DFT results

Task: estimate the RPBE result for the (001) surface of SrCoB in P4/nmm.
Answer: E_ads(H) from RPBE -0.62 eV

Q: What does HSE06, as a correction to r2SCAN give for a (010) slab of fergusonite GdNbO4?
A: The depth of the HSE06 conduction band minimum below the vacuum level is 3.06 eV and the E_vac − E_VBM (HSE06) is 8.31 eV.

Q: What does RPBE give for a (10-10) slab of Ta3Se4 in P6_3/m, #176?
A: The *CO adsorption energy ΔE from RPBE is -2.13 eV, the *COOH adsorption energy ΔE from RPBE is -2.18 eV and the ΔE_CO* − ΔE_COOH* calculated with RPBE is 0.04 eV.

Task: estimate the r2SCAN result for Ba3O in R-3, #148.
Answer: E_form -1.25 eV/atom

Task: estimate the r2SCAN result for the neutral nitrogen vacancy (V_N) in KGe2N3 in Cmc2_1, #36.
Answer: net magnetic moment of the vacancy supercell relative to the pristine supercell 1 μ_B

Task: estimate the HSE06 result for Ba3Fe2O6 in I4/mmm, #139.
Answer: computed direct gap E_g^dir 3.17 eV and computed band gap including spin-orbit coupling 2.98 eV

Task: estimate the RPA on RPBE's orbitals, for r2SCAN's lowest face result for Heusler Cu2TiAl.
Answer: surface energy in the random phase approximation 2.08 J/m^2

Task: estimate the r2SCAN+rVV10 result for RbZnAs in P-6m2, #187.
Answer: computed direct gap E_g^dir 0.75 eV

Task: estimate the r2SCAN result for Li5MgPb3 in P6_3/mcm, #193.
Answer: density 6.13 g/cm3, decomposition energy ΔE_d (compound minus competing phases) 29 meV/atom, atomization energy per atom 2.32 eV/atom and N(E_F) 0.32 per eV per atom

Task: estimate the r2SCAN+rVV10 result for Na3SnF7 in Imma, #74.
Answer: density 2.86 g/cm3, decomposition energy ΔE_d (compound minus competing phases) 70 meV/atom and atomization energy per atom 4.09 eV/atom

Task: estimate the RPBE result for the (110) surface of ThMn3Al2 in Cmmm.
Answer: E_ads(N) from RPBE -1.93 eV

Task: estimate the r2SCAN result for Ca24CrRu5O36 in P-3, #147.
Answer: density 4.17 g/cm3, decomposition energy ΔE_d (compound minus competing phases) 23 meV/atom, atomization energy per atom 5.57 eV/atom and N(E_F) 0.11 per eV per atom

Q: What does DD-r2SCANH with spin-orbit coupling give for BaLa2PdO5 in P4/mbm, #127?
A: The DD-r²SCANH E_g(min. direct) − E_g(fundamental) is 0.02 eV.

Q: What does r2SCAN+U give for CaCu2V2O8 in P2_1/c, #14?
A: The cell volume per atom is 13.0 A^3/atom.

Q: What does HSE06 give for the neutral oxygen vacancy (Vac_O) in m-LaVO4 (O-rich limit)?
A: The formation energy E_f is 4.40 eV.

Task: estimate the r2SCAN+rVV10 result for YSbO4 in P2_1/c, #14 (spin-restricted).
Answer: cell volume per atom 13.6 A^3/atom

Q: What does the study of doping limits (r2SCAN, against HSE06's band edges) give for BaZr2O5 in Pnma, #62?
A: The n-type doping limit below the conduction band minimum is 0.60 eV and the p-type doping limit above the VBM is 1.51 eV.

Task: estimate the HSE06, as a correction to r2SCAN+rVV10 result for a (100) slab of Sr4Ta6O19 in I23, #197 (remark: about 0.6 eV less on a face of like energy).
Answer: E_vac − E_VBM (HSE06) 8.00 eV and depth of the HSE06 conduction band minimum below the vacuum level 4.20 eV

Q: What does r2SCAN+rVV10 give for the neutral oxygen vacancy (Vac_O) in Tl4V2O7 in P-3m1, #164?
A: The net magnetic moment of the vacancy supercell relative to the pristine supercell is 0.00 μ_B.

In experiments on PtGe2 (Pnnm), the volume is 17.39 Å³/atom (diffraction).
Task: estimate the PBEsol result for PtGe2 in Pnnm, #58.
Answer: cell volume per atom 17.4 A^3/atom

Task: estimate the r2SCAN result for SrCdAl3 in I-4m2, #119.
Answer: bulk elastic modulus 55 GPa

Task: estimate the the study of adsorption in HSE06+D4 (starting from r2SCAN+rVV10's structures) result for a (001) slab of KMgAs in P4/nmm, #129 (remark: at this coverage).
Answer: E_ads(H) from HSE06+D4 1.30 eV

In the lab, In0.5Al0.5P (alloy, F-43m) shows a smallest direct gap of 2.69 eV (film, 5 K).
Q: What does r2SCANh give for ordered In0.5Al0.5P in P-4m2, #115?
A: The computed direct gap E_g^dir is 2.60 eV, the density is 3.71 g/cm3 and the decomposition energy ΔE_d (compound minus competing phases) is 15 meV/atom.

Task: estimate the RPBE result for La3Pd4P4 in Immm, #71 (remark: −0.92 eV on another face).
Answer: *CO adsorption energy ΔE from RPBE -1.12 eV

Task: estimate the r2SCAN result for a (301) slab of Mg2Al2O5 in Ima2, #46 (remark: perhaps lowered by a distortion).
Answer: surface energy σ 1.43 J/m^2

Task: estimate the r2SCAN+rVV10 result for a (001) slab of ScZr2Sb in P4_2/mmc, #131.
Answer: surface energy σ 1.54 J/m^2

Q: What does band alignment in G0W0 (on r2SCAN's bands) give for a (21-34) slab of ordered In1.5Ga0.5O3 in R-3, #148?
A: The G0W0 ionization potential is 7.68 eV and the depth of the G0W0 conduction band minimum below the vacuum level at the most stable surface is 4.30 eV.

Task: estimate the r2SCAN result for Ti4Ta2Ge5 in Ibam.
Answer: cell volume per atom 16.2 A^3/atom

Task: estimate the the study of a defect (r2SCAN+rVV10, against HSE06's band edges) result for iron replacing zinc (Fe_Zn) in Cd2ZnTe3 in Cc, #9.
Answer: defect formation energy (DFE) with E_F at the center of the band gap, under defect-favoring growth conditions 0.42 eV and defect formation energy E_f (most stable site, E_F at mid-gap, growth conditions favoring the defect) 0.42 eV

Q: What does r2SCAN+rVV10 give for PdZrF6 in R-3, #148?
A: The cell volume per atom is 14.3 A^3/atom.

Q: What does r2SCAN give for HeLu2Hf2O7 in Fd-3m, #227?
A: The cell volume per atom is 11.8 A^3/atom.

Experimentally, AgTe (Pnma) has a band gap of 0.73 eV (orthorhombic).
Q: What does HSE06 give for AgTe in Pnma?
A: The computed direct gap E_g^dir is 0.87 eV.